Computed values

Q: What does GFN1-xTB (tight binding) give for a substitutional Ga impurity at the Si site (site 1 of 3) in moissanite-6H (SiC) (4.17% Ga)?
A: The calculated largest eigenvalue gap in the neighborhood of the Fermi level is 2.103 eV and the calculated gap between the highest occupied and lowest unoccupied levels is 0.000 eV.
In experiments on undoped SiC (6H, P63mc), the band gap is 2.86 eV (298 K, indirect).

Task: estimate the HSE06@PBE result for a neutral Al-on-In antisite in InAl3O6 (R3) (40-atom cell).
Answer: calculated largest eigenvalue gap in the neighborhood of the Fermi level 5.685 eV and calculated gap between the highest occupied and lowest unoccupied levels 5.685 eV

Q: What does HSE06@PBE give for monoclinic ordered Si₂.₅Ge₀.₅N₄ (Pm, No. 6)?
A: The calculated largest eigenvalue gap in the neighborhood of the Fermi level is 5.427 eV and the calculated gap between the highest occupied and lowest unoccupied levels is 5.427 eV.

Q: What does DFT (PBEsol) give for N substituting for O (site 4 of 4) in BaPbTi2O6 (Pmm2) (16.7% N)?
A: The calculated largest eigenvalue gap in the neighborhood of the Fermi level is 0.854 eV and the calculated gap between the highest occupied and lowest unoccupied levels is 0.000 eV.

Q: What does r2SCAN+D3(BJ) give for neutral F at an interstitial site in trigonal ordered MgS₀.₅Se₀.₂₅Te₀.₂₅ (P3m1, No. 156) (32-atom cell) (remark: doubtful: the moment doesn't fit the electron count, so bands are partly filled on this k-mesh)?
A: The calculated largest eigenvalue gap in the neighborhood of the Fermi level is 1.955 eV and the calculated gap between the highest occupied and lowest unoccupied levels is 0.000 eV.

Task: estimate the DFT (PBE) result for tetragonal ZnS (I4̄m2, No. 119) (under -1.2% of biaxial strain in the (001) plane).
Answer: calculated largest eigenvalue gap in the neighborhood of the Fermi level 2.012 eV and calculated gap between the highest occupied and lowest unoccupied levels 2.012 eV
When unstrained ZnS (β, F-43m) is measured, the band gap is 3.54 eV (300 K).

Q: What does PBE0 give for beta-Si₃N₄?
A: The calculated largest eigenvalue gap in the neighborhood of the Fermi level is 6.622 eV and the calculated gap between the highest occupied and lowest unoccupied levels is 6.622 eV.
As measured, Si3N4 (amorphous) has a band gap of 5.0 eV (approximate value).

Task: estimate the HSE06@PBE result for a neutral S-on-Se antisite in trigonal ZrSSe (P3m1, No. 156) (27-atom cell).
Answer: calculated largest eigenvalue gap in the neighborhood of the Fermi level 1.444 eV and calculated gap between the highest occupied and lowest unoccupied levels 1.444 eV
As measured, undoped ZrSSe (alloy, P-3m1) has a band gap of 1.32 eV (optical absorption).

Task: estimate the PBEsol0 result for a neutral vacant Cl site in a sheet of WCu₂P₂Cl₂ (28-atom cell) (remark: doubtful).
Answer: calculated largest eigenvalue gap in the neighborhood of the Fermi level 1.502 eV

Task: estimate the DFT (PBE) result for a substitutional Na impurity at the Li site in tetragonal CuLiO (I4/mmm, No. 139) (1 in 12).
Answer: calculated largest eigenvalue gap in the neighborhood of the Fermi level 1.465 eV and calculated gap between the highest occupied and lowest unoccupied levels 1.465 eV

Task: estimate the hybrid DFT (HSE06) result for a neutral vacant O site (next to 1 Zr) in tetragonal ordered PbZr₀.₅Ti₀.₅O₃ (I4mm, No. 107) (30-atom cell).
Answer: calculated largest eigenvalue gap in the neighborhood of the Fermi level 1.420 eV and calculated gap between the highest occupied and lowest unoccupied levels 0.550 eV

Task: estimate the PBE0 result for cubic InY₃C (Pm3̄m, No. 221) (remark: doubtful: the k-mesh, or the interpolation on it, may be too coarse).
Answer: calculated largest eigenvalue gap in the neighborhood of the Fermi level 0.540 eV and calculated gap between the highest occupied and lowest unoccupied levels 0.540 eV

Task: estimate the DFT (PBEsol) result for a neutral vacant Zn site in tetragonal ZnAg₂O₄ (I4₁/amd, No. 141) (28-atom cell).
Answer: calculated largest eigenvalue gap in the neighborhood of the Fermi level 0.383 eV and calculated gap between the highest occupied and lowest unoccupied levels 0.000 eV

Task: estimate the hybrid DFT (HSE06) result for a neutral S vacancy (site 3 of 5) in a sheet of Sc4SeS5 (30-atom cell).
Answer: calculated largest eigenvalue gap in the neighborhood of the Fermi level 1.978 eV and calculated gap between the highest occupied and lowest unoccupied levels 0.282 eV

Task: estimate the DFT (PBEsol) result for a substitutional Zr impurity at the Nb site in hexagonal Nb₂Ba₄O₉ (P6₃/m, No. 176) (1 in 4).
Answer: calculated largest eigenvalue gap in the neighborhood of the Fermi level 3.686 eV and calculated gap between the highest occupied and lowest unoccupied levels 0.000 eV

Q: What does DFT-LDA give for anticotunnite Rb₂S?
A: The calculated largest eigenvalue gap in the neighborhood of the Fermi level is 1.784 eV and the calculated gap between the highest occupied and lowest unoccupied levels is 1.784 eV.

Q: What does PBE+D3 give for Sn substituting for In in InGa3Se3S (P3m1) (1 in 4)?
A: The calculated largest eigenvalue gap in the neighborhood of the Fermi level is 0.223 eV and the calculated gap between the highest occupied and lowest unoccupied levels is 0.000 eV.

Task: estimate the rev-vdW-DF2 result for a substitutional Hf impurity at the Sc site in rhombohedral Co₂NbScSb₂ (R3m, No. 160) (1 in 4).
Answer: calculated largest eigenvalue gap in the neighborhood of the Fermi level 1.022 eV and calculated gap between the highest occupied and lowest unoccupied levels 0.000 eV

Task: estimate the hybrid DFT (HSE06) result for a substitutional Se impurity at the S site in rhombohedral MnS (R3̄m, No. 166) (1 in 14).
Answer: calculated largest eigenvalue gap in the neighborhood of the Fermi level 2.559 eV, calculated gap between the highest occupied and lowest unoccupied levels 2.559 eV, total magnetic moment per cell 0.000 μ_B and largest single-site spin moment (m_max) 4.387 μ_B

Q: What does PBE0@PBE give for hexagonal MoSTe (P6₃mc, No. 186)?
A: The calculated largest eigenvalue gap in the neighborhood of the Fermi level is 1.422 eV and the calculated gap between the highest occupied and lowest unoccupied levels is 1.422 eV.

Task: estimate the DFT (r2SCAN) result for a neutral vacant O site (site 5 of 9) in rhombohedral Ca₃SiO₅ (R3m, No. 160) (27-atom cell).
Answer: calculated largest eigenvalue gap in the neighborhood of the Fermi level 2.979 eV and calculated gap between the highest occupied and lowest unoccupied levels 2.979 eV

Task: estimate the PBE0 result for Ag substituting for Mg in MgLu2S4 (I41/amd) (1 in 4).
Answer: calculated largest eigenvalue gap in the neighborhood of the Fermi level 2.675 eV and calculated gap between the highest occupied and lowest unoccupied levels 0.000 eV

Q: What does PBE+D3 give for a neutral Se-on-Cd antisite (site 1 of 3) in monoclinic ordered Cd₀.₅Zn₀.₅S₀.₅Se₀.₅ (Cm, No. 8) (36-atom cell)?
A: The calculated largest eigenvalue gap in the neighborhood of the Fermi level is 0.957 eV and the calculated gap between the highest occupied and lowest unoccupied levels is 0.957 eV.
Measurements on Cd0.5Zn0.5S0.5Se0.5 (wurtzite, P63mc) find a band gap of 2.45 eV (film, 300 K, optical transmission).

Q: What does DFT (PBEsol) give for a substitutional Ti impurity at the Ta site in orthorhombic Ta₂O₅ (Cmmm, No. 65) (1 in 8)?
A: The calculated largest eigenvalue gap in the neighborhood of the Fermi level is 2.150 eV and the calculated gap between the highest occupied and lowest unoccupied levels is 0.000 eV.
When undoped Ta2O5 (Amm2) is measured, the band gap is 4.0 eV (powder, diffuse reflectance).

Q: What does DFT (PBEsol) give for a neutral O vacancy (site 2 of 2) in SnSiO4 (C2221) (24-atom cell)?
A: The calculated largest eigenvalue gap in the neighborhood of the Fermi level is 3.072 eV and the calculated gap between the highest occupied and lowest unoccupied levels is 3.072 eV.

Task: estimate the HSEsol result for a substitutional Cl impurity at the S site (site 3 of 4) in trigonal SnHfS₄ (P3m1, No. 156) (1 in 16).
Answer: calculated largest eigenvalue gap in the neighborhood of the Fermi level 1.761 eV and calculated gap between the highest occupied and lowest unoccupied levels 0.000 eV

Q: What does DFT (PBEsol) give for monoclinic ordered Cd₀.₂₅Zn₀.₇₅Te (Pm, No. 6)?
A: The calculated largest eigenvalue gap in the neighborhood of the Fermi level is 0.967 eV and the calculated gap between the highest occupied and lowest unoccupied levels is 0.967 eV.

Q: What does DFT (r2SCAN) give for a neutral vacant In site in orthorhombic ordered CuIn₀.₅Ga₀.₅O₂ (Pmma, No. 51) (32-atom cell)?
A: The calculated largest eigenvalue gap in the neighborhood of the Fermi level is 0.358 eV and the calculated gap between the highest occupied and lowest unoccupied levels is 0.000 eV.

Task: estimate the DFT (PBEsol) result for Ge3SiO8 (R-3).
Answer: calculated largest eigenvalue gap in the neighborhood of the Fermi level 1.692 eV and calculated gap between the highest occupied and lowest unoccupied levels 1.692 eV

Task: estimate the PBE0@PBE result for InGa2Al3As6 (P1).
Answer: calculated largest eigenvalue gap in the neighborhood of the Fermi level 2.038 eV and calculated gap between the highest occupied and lowest unoccupied levels 2.038 eV

Q: What does DFT (r2SCAN) give for a substitutional Sn impurity at the Al site in rhombohedral AlN (R3m, No. 160) (under +2.25% of biaxial strain in the (111) plane, 1 in 16)?
A: The calculated largest eigenvalue gap in the neighborhood of the Fermi level is 3.616 eV and the calculated gap between the highest occupied and lowest unoccupied levels is 0.000 eV.
Measurements on undoped AlN (phase not stated) find a band gap of 6.2 eV (extrapolated to 0 K, Varshni fit).

Task: estimate the hybrid DFT (HSE06) result for a substitutional Pb impurity at the Ga site in a sheet of GaS (1 in 18).
Answer: calculated largest eigenvalue gap in the neighborhood of the Fermi level 1.511 eV, calculated gap between the highest occupied and lowest unoccupied levels 0.734 eV and largest single-site spin moment (m_max) 0.182 μ_B